compound	space group	system	method	remark	result	observed
Ti₄Nb₃	P2₁/m	V_{Nb}× defect (site 2 of 3), 28-atom supercell, Nb-rich conditions	r2SCAN+D3(BJ)-ATM	-	defect formation energy 2.1 eV	-
Sc4Pd2AuAg	R-3m	neutral Pd vacancy, 32-atom cell, from the pure elements	GGA-PBEsol	-	defect formation energy 2.3 eV	-
Pb3TeO4I2	Amm2	-	GGA-PBEsol	doubtful	hole mass (harmonic mean over directions) 1.232 m_e	-
TaMo3Se7Te	P3m1	Br substituting for Te, 1 in 4	MS0	doubtful: the cells may differ in a second way, such as a distortion that only some of them made, so their differences needn't come from the stated change	density of states within about 0.4 eV of the Fermi level 0.254 states/eV per atom	-
M-yttrium orthoniobate	-	Ca_{Nb} defect, site fraction 1/8	HSE	-	calculated widest gap near the Fermi level 2.752 eV; calculated gap between filled and empty levels 0.153 eV; net spin moment of the cell 3 μB; largest spin moment on one atom 0.761 μB	undoped YNbO4 (monoclinic fergusonite, C2/c): band gap 4.55 eV (powder, UV-vis diffuse reflectance)
GaSnTe	R-3m	2D slab, 2-layer slab	r2SCAN+rVV10	-	work function 4.4 eV	-
YZn₂Ga₂	I4/mmm	-	GGA-PBEsol	-	energy of formation -0.5 eV/atom	-
Ca₅S₄Se	C2/m	-	MACE-MPA-0+D3(BJ) (machine-learned potential)	-	shear modulus (Hill average) 40.13 GPa; Young's modulus (Hill average) 98.01 GPa; Poisson's ratio (Hill average) 0.221; longitudinal speed of sound in a polycrystal 6.181 km/s; transverse speed of sound in a polycrystal 3.698 km/s; elastic Debye temperature 428.0 K	-
LaAgCuGe2	I-4m2	neutral Ag-on-Cu antisite, 25-atom cell, from the pure elements	DFT-LDA	doubtful: it includes the strain energy of another functional's geometry	defect formation energy -0.2 eV	-
(101) ScTi₂Ga₄ surface	I4/mmm	16.6-Å-thick slab	r2SCAN+SOC	-	work function 4.5 eV	-
CoSi₄	P3₁21	V_{Co}× defect, calculated in a cell of 30 atoms	DFT-LDA	doubtful: the average over energy may be far from the value at the Fermi level itself, and can even change the other way	density of states within about 0.4 eV of the Fermi level 0.294 states/eV per atom	-
PtZn₄Ag₄	Cm	-	r²SCAN	-	volume 16 Å³/atom	-